We ran DFT (PBEsol) on the (111) surface of orthorhombic TaNiB₂ in No. 63 (treated as non-magnetic) and found that its surface energy is 3.06 J/m2.
When orthorhombic CrUO₄ (chromium uranate) in No. 60 is calculated with r²SCAN+U, the volume is 12.2 Å³/atom. As measured, it has a volume of 12.09 Å³/atom (diffraction).